Tm3Pd4Ge4 (Immm): theory against experiment

Volume. Calculations give 18.12 Å³/atom with r2SCAN and 18.54 Å³/atom with PBE. In the lab it is 18.25 Å³/atom (diffraction).